| Crystal | Symmetry | Case | lab value | Method | Result |
|---|---|---|---|---|---|
| intermetallic UNi₄Pt | R3m | - | - | r2SCAN | density of states within about 0.4 eV of the Fermi level 1.158 states/eV per atom; shear modulus (Hill average) 80.57 GPa; Young's modulus (Hill average) 213.8 GPa; highest zone-centre vibration of the computed cell 375.8 cm⁻¹; Poisson's ratio (Hill average) 0.327; longitudinal speed of sound in a polycrystal 4.818 km/s |
| lanthanum aluminum germanide (LaAl₃Ge₂) | P6₃/mmc | Si_{Al} (7-fold site), 1 out of 18 | - | r2SCAN | density of states within about 0.4 eV of the Fermi level 0.409 states/eV per atom |
| ZrRhZnIn | F-43m | (110) surface, 4.6 Å film | - | PBEsol | surface energy 1.48 J/m2 |
| ordered Cs₀.₅Na₀.₅C | Pbcm | N_{C} (5-fold site), 1 out of 16 | - | mBEEF | calculated widest gap near the Fermi level 3.337 eV; calculated gap between filled and empty levels 0.000 eV |
| Ga₂AlB₂As₅ | R3m | neutral V_{As} (next to 3 Al and 1 Ga), simulation box of 30 atoms | - | HSE06 | calculated widest gap near the Fermi level 0.577 eV; calculated gap between filled and empty levels 0.000 eV |
| intermetallic Y₃ScAl₄ | Im-3m | - | - | LDA | calculated band gap 0.00 eV |
| intermetallic YCu₃Al₂ | Cmcm | - | - | HSE06 | density of states within about 0.4 eV of the Fermi level 0.324 states/eV per atom |
| potassium magnesium tin telluride (K₂MgSnTe₄) | I-42m | - | - | HSE06 | calculated smallest direct gap 1.903 eV |
| HgZn2SeTe2 | Pm | - | - | HSE06 | formation energy -0.53 eV/atom |
| La4Ir4Zn3Pd | P2/m | - | - | PET-OMAD-S (machine-learned potential) | shear modulus (Hill average) 36.65 GPa; Young's modulus (Hill average) 100.3 GPa; highest zone-centre vibration of the computed cell 228.0 cm⁻¹; energy of mixing from LaIrPd and LaIrZn in the Imma structure -34.10 meV/atom; Poisson's ratio (Hill average) 0.368; longitudinal speed of sound in a polycrystal 3.824 km/s |
| Li2CdCoN2 | Cm | - | - | AM05 | volume 11.1 Å³/atom |
| AlPS₄ (aluminum thiophosphate) | C2/m | - | - | r²SCAN+D3(BJ) | lattice constant a 10.88 Å; lattice constant b 7.290 Å; lattice constant c 6.130 Å |
| BaZn | - | (110) film, about 11 Å thick, with La for the outermost Ba | - | PBEsol | work function 3.17 eV |
| hcp barium | - | - | Ba (Im-3m): volume 62.50 Å³/atom (5 K, diffraction) | MACE-MPA-0 (machine-learned potential) | volume 63.2 Å³/atom |
| WN2 | P6422 | (10-11) surface, 7.9 Å film | - | HISS | calculated band gap 1.62 eV |
| ordered Hf₀.₅Ti₀.₅TaSe₄ | Cm | two-dimensional (2D) nanosheet, 1-layer | - | r²SCAN+D3(BJ) | density of states within about 0.2 eV of the Fermi level 0.440 states/eV per atom |